Computed values

RhPt<sub>3</sub>O<sub>8</sub> (P2/m, no. 10) / vdW-DF2 / highest spin magnetic moment among all atomic sites: 0.400 μ_B
2H-WSe2 (P63/mmc), -4.5% uniaxial strain along [0001], other dimensions held / PBE+D3(BJ) / static dielectric constant ε<sub>0</sub>: 14.5 [experimental value: unstrained WSe2 (P63/mmc): static permittivity = 9 (along c)]
BaZn (Pm-3m, no. 221) / revPBE / atomic volume: 35.5 Å³ per atom
CeNi<sub>2</sub>Ga<sub>2</sub> (I4/mmm, no. 139) / PW91 (remark: doubtful) / highest spin magnetic moment among all atomic sites: 0.286 μ_B
AuAg<sub>9</sub>In<sub>2</sub> (P4/mmm, no. 123) / DFT (PBEsol) / atomic volume: 17.4 Å³ per atom
Ge<sub>2</sub>Sc<sub>2</sub>Te<sub>5</sub> (P-3m1, no. 164), uniaxially strained by +3% along [1-100], zero transverse strain / DFT-LDA / calculated bandgap energy: 0.59 eV
TiMo (R-3m, no. 166) / DFT-LDA / DOS within ~0.2 eV of E<sub>F</sub>: 1.277 states/eV per atom / Fermi-surface average of v<sub>F</sub>: 4.088 10⁵ m/s
Ni<sub>2</sub>InAl (P4/mmm, no. 123) / PW91 / calculated bandgap energy: 0.00 eV
MnGa<sub>4</sub> (Im-3m, no. 229) / r2SCAN meta-GGA (remark: doubtful) / DOS within ~0.4 eV of E<sub>F</sub>: 0.246 states/eV per atom
MnFeCo<sub>6</sub> (P4/mmm, no. 123) / DFT (PBE) / mass per unit volume: 8.701 g cm⁻³ / mean distance to the closest neighbouring atom: 2.494 angstrom / unit-cell parameter a: 3.543 angstrom / average nearest-neighbor distance at the 12-coordinate Co site: 2.502 angstrom
RbYHf2O6 (P4/mmm) / MACE-MPA-0 (machine-learned potential) / single-crystal elastic constant C44: 66.49 GPa / VRH Poisson's ratio: 0.281 / speed of sound (longitudinal, polycrystalline): 6.101 km s⁻¹ / S-wave velocity of the polycrystalline material: 3.369 km s⁻¹ / Debye temperature from elastic constants: 465.3 K
AuCoSe2 (R3m) / DFT (PBE) / ΔH<sub>f</sub>: 0.03 eV per atom
PbGeF8 (C2/m) / PBE0 / calculated bandgap energy: 4.60 eV
ε-Ag<sub>3</sub>Sn (Pmmn, no. 59), uniaxial [100] strain of +2.25% / revPBE+D3(BJ) / calculated bandgap energy: 0.00 eV [experimental value: unstrained Ag3Sn (Pmmn): band gap = 0 eV (a metal, no gap)]
HgCdSeTe (R3m, no. 160), at the lattice parameters of HgZnSeTe / DFT (PBE) / bulk modulus K: 62 GPa
Mn<sub>6</sub>RuPtO<sub>2</sub> (P4/mmm, no. 123) / DFT (PBEsol) / mass per unit volume: 9.274 g cm⁻³ / mean distance to the closest neighbouring atom: 2.102 angstrom / unit-cell parameter a: 3.891 angstrom / c-axis lattice parameter: 7.779 angstrom / average nearest-neighbor distance at the 6-coordinate O site: 1.945 angstrom
VAg<sub>3</sub> (Pm-3m, no. 221), uniaxial [111] strain of -1% / DFT (PBEsol) / DOS within ~0.2 eV of E<sub>F</sub>: 0.710 states/eV per atom / Fermi-surface average of v<sub>F</sub>: 3.329 10⁵ m/s / spin polarisation in the vicinity of the Fermi level: 39.05 % / highest spin magnetic moment among all atomic sites: 2.979 μ_B
Se (P3121) / DFT (PBEsol) / single-crystal elastic constant C13: 28.63 GPa / single-crystal elastic constant C33: 103.4 GPa / single-crystal elastic constant C44: 38.30 GPa / VRH Poisson's ratio: 0.224 / S-wave velocity of the polycrystalline material: 1.897 km s⁻¹ / Debye temperature from elastic constants: 216.6 K [experimental value: C13 = 20.2 GPa (single crystal), C33 = 76.1 GPa (trigonal, single crystal, 298 K), C44 = 14.9 GPa (hexagonal, single crystal, 300 K), Poisson's ratio = 0.27 (from measured elastic constants, ultrasonic), Debye temperature = 150 K (hexagonal, determined at low temperature); Se (amorphous): transverse speed of sound = 0.96 km/s (290 K)]
tungsten carbide (Cmcm, no. 63) / SevenNet-l3i5 (machine-learned potential) / atomic volume: 11.1 Å³ per atom [experimental value: WC (P-6m2): volume = 10.38 Å³/atom (diffraction)]
indium manganite (R3m, no. 160) / CHGNet 0.3.0 (machine-learned potential) (remark: not the ground state) / G<sub>H</sub>: 44.68 GPa / Hill Young's modulus E<sub>H</sub>: 120.9 GPa / single-crystal elastic constant C11: 196.4 GPa / single-crystal elastic constant C12: 128.1 GPa / single-crystal elastic constant C13: 96.14 GPa / single-crystal elastic constant C33: 199.0 GPa
Hf<sub>2</sub>Nb (P-3m1, no. 164) / DFT (PBE) / atomic volume: 21.4 Å³ per atom
AuGaSSe, sheet / PET-OMat-S (machine-learned potential) (remark: without LO-TO splitting) / highest phonon wavenumber at q = 0 (without LO–TO splitting): 260 cm-1
Ta2CrC3 (C2/m) / SevenNet-l3i5 (machine-learned potential) / atomic volume: 10.5 Å³ per atom
indium oxybromide (Pmmn, no. 59), uniaxial [010] strain of +3% / PBE+D3(BJ) / unit-cell parameter a: 3.628 angstrom / cell length b: 4.220 angstrom / c-axis lattice parameter: 8.604 angstrom / mass per unit volume: 5.312 g cm⁻³ / mean distance to the closest neighbouring atom: 2.362 angstrom / minimum first-shell distance around In: 2.201 angstrom [experimental value: InOBr (Pmmn): a = 3.611 Å (quoted from ICSD 24059, on the paper's own axes)]